Within DFT-HSE06, monoclinic Y₄CuIn(100) (P2₁/m) (film thickness 10.4 Å) is found to have a computed energy gap of 0.00 eV. Within mBEEF, the (010) surface of PdCu4 (C2/m) (3.7 Å film) is found to have a computed energy gap of 0.00 eV. tetragonal Au₈Cu(001) (I4/mmm) (film thickness 7.9 Å) was studied in DFT-HSE06, where its computed energy gap equals 0.00 eV. Within BEEF-vdW, a (001) film of MnO2 (about 10 Å thick) (remark: not the ground state) is found to have a computed energy gap of 0.00 eV. Within DFT-HSE06, stannite Cu₂FeSnS₄(100) (film thickness 13.5 Å) (remark: not the ground state; doubtful) is found to have a computed energy gap of 0.34 eV. Experimentally, bulk Cu2FeSnS4 (I-42m) has a band gap of 1.3 eV. Within DFT-HSE06, monoclinic Rb₄In₄PoTe₃ (Cm) is found to have a computed energy gap of 0.00 eV. Within HISS, an atomically thin sheet of orthorhombic LaI₃ (Cmcm) (layer count 3) is found to have a computed energy gap of 3.07 eV. Experiment gives bulk LaI3 (Cmcm) a band gap of 3.3 eV. GaAlPAs (Cm) was studied in DFT (LDA), where its computed energy gap equals 1.25 eV. Within DFT-HSE06, cubic ScAgZnAl(110) (F-43m) (film thickness 4.5 Å) is found to have a computed energy gap of 0.00 eV. hexagonal ZrPdAg(10-10) (P6₃/mmc) (film thickness 12.3 Å) was studied in SCAN+rVV10, where its computed energy gap equals 0.00 eV. Within HISS, tetragonal Li₂EuGeS₄(100) (I-42m) (film thickness 13.0 Å) is found to have a computed energy gap of 2.52 eV. As measured, bulk Li2EuGeS4 (I-42m) has a band gap of 2.54 eV. monoclinic VMoAs₄(010) (Cm) (film thickness 4.9 Å) was studied in DFT-HSE06, where its computed energy gap equals 0.00 eV. Within HSE06+D3(BJ), trigonal V₄SeS₇ (P3m1) (remark: doubtful) is found to have a computed energy gap of 0.31 eV. tetragonal Y₄IrAg₃(110) (P4/mmm) (film thickness 9.9 Å) was studied in DFT-HSE06, where its computed energy gap equals 0.00 eV. Within DFT-HSE06, orthorhombic Al₃BP₃As(100) (Pmm2) (film thickness 9.2 Å) is found to have a computed energy gap of 0.89 eV. lacunar spinel V₄GeSe₈(001) (F-43m) (film thickness 10.0 Å) was studied in DFT-PBEsol, where its computed energy gap equals 0.00 eV.